{"formula": "Al2TaC3", "sg": "P-3m1", "case": "-2% equibiaxial strain in (10-10)", "xc": "PBEsol", "V/N [Å³/atom]": 9.9}
{"formula": "BF2", "sg": "P2_1/c", "case": "external pressure of 1 GPa", "xc": "r2SCAN+D3(BJ)", "V/N [Å³/atom]": 12.0, "experiment": "BF2 (P21/c) at ambient pressure: volume 14.07 Å³/atom (diffraction)"}
{"formula": "SrAlGaB2O7", "sg": "R3", "case": "+1.5% equibiaxial strain in (0001)", "xc": "r2SCAN", "V/N [Å³/atom]": 14.5}
{"formula": "VMnIrNi", "sg": "Pmmm", "xc": "r2SCAN+rVV10", "remark": "doubtful", "V/N [Å³/atom]": 12.6}
{"formula": "BaZnOS", "sg": "P6_3mc", "xc": "PBEsol+U+D4", "V/N [Å³/atom]": 20.5, "experiment": "BaZnOS (Cmcm): volume 19.47 Å³/atom (240 K, diffraction)"}
{"formula": "L12 Ni3Al", "xc": "r2SCAN+rVV10", "V/N [Å³/atom]": 10.9}
{"formula": "gray antimony (Sb)", "xc": "r2SCAN", "V/N [Å³/atom]": 31.6, "experiment": "volume 30.21 Å³/atom (299 K, diffraction)"}
{"formula": "Ba2AlVO6", "sg": "Fm-3m", "xc": "r2SCAN", "V/N [Å³/atom]": 11.9}
{"formula": "Sr2ScNbO6", "sg": "Fm-3m", "xc": "MACE-MPA-0 (machine-learned potential)", "V/N [Å³/atom]": 13.8}
{"formula": "WRu2Zn", "sg": "Fm-3m", "case": "at 2.5 GPa", "xc": "HSE06", "V/N [Å³/atom]": 13.8}
{"formula": "NbMo", "sg": "Fd-3m", "xc": "HSE03", "V/N [Å³/atom]": 16.4}
{"formula": "RbVF6", "sg": "R-3m", "xc": "LDA", "V/N [Å³/atom]": 14.0}